La₂O₃ in #148
functional: DFT (r2SCAN)
mean atomic volume: 18.9 A^3/atom
measured: La2O3 (Ia-3): volume 18.62 Å³/atom (diffraction)

ordered W₀.₅Mo₀.₅Te₀.₇₅S₀.₇₅Se₀.₅ in #6
functional: r²SCAN+rVV10
electron band mass: 0.68 mₑ